Simulation summary

Within HSE06 hybrid DFT, perovskite barium zirconium trisulfide (#62) is found to have a computed VBM–CBM gap of 1.8 eV. In experiments on BaZrS3 (Pnma), the band gap is 1.88 eV (powder, diffuse reflectance).
Within r2SCAN+rVV10, tetragonal As2BaZn2 is found to have a volume of 23 A^3/atom. When As2BaZn2 (Pnma) is measured, the volume is 23.19 Å³/atom (diffraction).
B5C2N5 (#13) was studied in r2SCAN meta-GGA, where its E_f equals -1.1 eV atom⁻¹.
N11Si6Y3 (#100) (ion: Cu, by: interstitial, directions: 1) was studied in HSE06 (on a learned potential's structures, which DFT didn't relax again where its forces were small, with any size correction from that potential's own relaxations, and in HSE06's lattice), where its HSE06 diffusion barrier for interstitial copper along the most favourable path equals 3.13 eV.
ordered Mg0.5Zn0.5O (#26) was studied in HSE06 hybrid DFT, where its computed VBM–CBM gap equals 3.8 eV. Measurements on Mg0.5Zn0.5O (alloy) find a band gap of 4.5 eV (film, metastable solid solution).
Within r2SCAN+rVV10, a (311) slab of EuBr2 (europous bromide) (#205) (remark: perhaps lowered by a distortion) is found to have a γ_surf of 0.4 J/m².
Within r2SCAN meta-GGA, a neutral vacant N site (Vac_{N}) in Mn3N4Sc (#221) (N-rich) is found to have a formation energy E_f of 0.7 eV.
TaW7 (#229) was studied in r2SCAN meta-GGA, where its elongation of the equilibrium morphology equals 1, its flatness of the crystal's equilibrium form equals 1, its Wulff area fraction of the main facet family equals 55 %, its average surface energy of the equilibrium crystal shape equals 3.60 J/m², its formation energy at a particle size of 5 nm equals 0.397 eV atom⁻¹ and its Wulff shape sphericity Ψ equals 0.96.